Computed values

Calculations on CdSSeZn (Pmm2) (+2.4% biaxial strain in the (001) plane) with rSCAN yield a calculated band gap of 1.44 eV. In the lab, Cd0.5Zn0.5S0.5Se0.5 (wurtzite, P63mc) shows a band gap of 2.43 eV (film, 300 K, optical transmission).